First-principles data

- MnFe9CoPt (P4mm): DFT-PBEsol magnetization M 2.06 μB per atom
- KLiIrCl6 (P312): MVS computed band gap 0.00 eV
- Cd5HgS3Te3 (Cm): PET-MAD-S 1.6 (machine-learned potential) lowest q = 0 optical phonon frequency ν_opt (minus sign if imaginary) 23.35 cm-1
- Y2PdMn3In4 (P-4m2): DFT-PBEsol (remark: without LO-TO splitting) maximum zone-center phonon frequency (no LO-TO splitting) 259 cm-1
- Sr3Au2Fe2O5Se2 (I4/mmm): DFT-HSE06 maximum atom-resolved spin moment 4.193 Bohr magnetons
- Ag4NiIn3 (P2/m), +3% biaxial strain in the (100) plane: DFT-r2SCAN density of states N(E) averaged over approximately EF ± 0.2 eV 0.340 states/eV per atom
- Te (C2/c): M05 computed smallest direct gap 2.128 eV [expt.: Te (P3221): band gap 0.33 eV (single crystal, 10 K, absorption edge fitted with exciton theory)]
- Cr8Ru (I4/mmm): DFT-r2SCAN length of lattice vector a 8.549 Å, lattice parameter c 2.845 Å, ρ 8.258 g/cm3, average nearest-neighbour interatomic distance 2.411 Å, minimum first-shell coordination distance d_min of Ru 2.529 Å, longest Ru–X distance (X = first-shell neighbor) 2.866 Å
- ordered Sn2Ge2H3Cl5 (P-1): rVV10 G_VRH 5.14 GPa, Hill Young's modulus EH 13.45 GPa, ν_VRH 0.309
- Li2RaSiSe4 (I-42m): PET-MAD-S 1.6 (machine-learned potential) lowest q = 0 optical phonon frequency ν_opt (minus sign if imaginary) 50.24 cm-1
- NaReF6 (Fm-3m): DFT-PBEsol B0 24 GPa
- Y3ScGa4 (Im-3m): DFT-r2SCAN ΔEf -0.64 eV per atom
- Zr2Nb3CrN6 (P3m1): DFT (LDA) (remark: doubtful: it includes the strain energy of another functional's geometry) ΔEf -1.47 eV per atom
- Pd10Au2SeS (I4/mmm), +2% uniaxial strain along [001]: DFT-r2SCAN density of states N(E) averaged over approximately EF ± 0.4 eV 0.614 states/eV per atom, energy difference ΔE with respect to the unstrained lattice 1.948 meV/atom, axial stress under uniaxial loading (tensile positive) 2.084 GPa
- Co4CuNiAl2 (Cmmm): DFT-r2SCAN (remark: doubtful: it includes the strain energy of another functional's geometry) ΔEf -0.17 eV per atom
- PuAsTe (P4/nmm): DFT-r2SCAN magnetization M 1.58 μB per atom